Calculated properties

Crystal & Space group & System & Theory & Remark & Result & lab value \\
\hline
rock-salt cadmium(II) telluride & Fm-3m & (111) biaxial strain, ε = +0.75% & HSE06 & - & density of states within about 0.2 eV of the Fermi level 0.319 states/eV per atom; mean Fermi velocity 5.164 10⁵ m/s; energy relative to the unstrained cell -0.049 meV/atom; mean in-plane stress, positive in tension 0.574 GPa & - \\
Mg2Zn2S3Te & R3m & - & SevenNet-l3i5 (machine-learned potential) & - & bulk modulus 51 GPa & - \\
HfTa2CrC4 & C2/m & - & PBEsol+DMFT & - & largest lasting moment of a d shell in the paramagnet 1.938 μB; largest instantaneous moment of a d shell 2.555 μB & - \\
C22H10Cl4N2 & P-1 & - & PET-MAD-S 1.6+D3(BJ) (machine-learned potential) & - & volume 12.6 Å³/atom & volume 12.57 Å³/atom (174 K, diffraction) \\
PdAuAg2Sn6 & P2 & - & LDA & doubtful: it includes the strain energy of another functional's geometry & formation energy -0.04 eV/atom & - \\
SnZnSe2 & I-42d & - & PBEsol & - & density 5.786 g/cm³; mean distance to the nearest neighbour 2.561 Å; lattice constant a 6.971 Å; lattice constant c 8.080 Å; mean distance from the Sn site to its 4 nearest neighbours 2.911 Å & - \\
CuCr4AlSe8 & F-43m & +2% uniaxial deformation along [110], cell otherwise fixed & LDA & - & largest spin moment on one atom 3.283 μB & - \\
HfMgTi2P2 & I4mm & - & PBEsol & - & shear modulus (Hill average) 59.35 GPa; Young's modulus (Hill average) 154.8 GPa; elastic constant C11 160.9 GPa; elastic constant C12 112.3 GPa; elastic constant C13 101.1 GPa; elastic constant C33 247.0 GPa & - \\
Ir3Pt2Ni & C2/m & - & HSE06 & - & formation energy 0.07 eV/atom & - \\
GdPd2Si2 & I4/mmm & -4.5% strain applied along the [001] axis & r2SCAN & - & volume 17.1 Å³/atom & - \\
TaPd5Si & P4/mmm & - & r2SCAN & - & density 11.53 g/cm³; mean distance to the nearest neighbour 2.549 Å; lattice constant a 3.943 Å; lattice constant c 6.864 Å; mean distance from the Ta site to its 12 nearest neighbours 2.788 Å & - \\
α-MoB2 & P6/mmm & -0.5% uniaxial strain along [1-100] & HSE06 & - & density of states within about 0.2 eV of the Fermi level 0.395 states/eV per atom; mean Fermi velocity 7.852 10⁵ m/s; energy relative to the unstrained cell 0.360 meV/atom; uniaxial stress, positive in tension -2.699 GPa & - \\